{"formula": "Ru₂Si", "sg": "Pnma, no. 62", "case": "(001)-oriented surface", "xc": "r2SCAN", "surface energy per unit area [J/m2]": 2.47}
{"formula": "YAM (YAM)", "xc": "PBE0", "volume per atom [A^3/atom]": 13.5, "measured": "volume = 13.60 Å³/atom (293 K, diffraction)"}
{"formula": "Ba3Sn5", "sg": "Cmcm", "case": "(111) surface", "xc": "PBEsol", "work function [eV]": 2.49}
{"formula": "Bi₂NiO₆", "sg": "P4₂/mnm, no. 136", "xc": "HSE06", "calculated lowest direct bandgap [eV]": 0.49}
{"formula": "InAlTe₃", "sg": "Cc, no. 9", "xc": "an optimally tuned hybrid (PBE-based)", "tuned fraction of short-range exact exchange [%]": 33.9, "position variance ⟨r²⟩ − ⟨r⟩² of the tuning Wannier function [Å²]": 2.99}
{"formula": "ScPtSn", "sg": "P6̄2c, no. 190", "xc": "r²SCAN+rVV10", "Wulff shape elongation": 1, "flatness of the Wulff construction": 1.19, "Wulff-shape surface energy Σγ_hkl A_hkl/ΣA_hkl [J/m2]": 1.47, "5 nm particle formation energy [eV per atom]": -0.873, "degree of sphericity of the equilibrium crystal habit": 0.95}
{"formula": "cristobalite-type boron arsenate", "sg": "I4̄, no. 82", "xc": "r2SCAN", "calculated density [g cm⁻³]": 3.63, "signed distance to the hull of all other phases (positive above) [meV/atom]": -60, "atomisation energy per atom [eV per atom]": 5.23, "measured": "density = 3.64 g/cm³ (tetragonal, 298 K)"}
{"formula": "Li₂B", "sg": "Cmcm, no. 63", "case": "(110)-oriented surface", "xc": "r2SCAN", "surface energy per unit area [J/m2]": 0.63}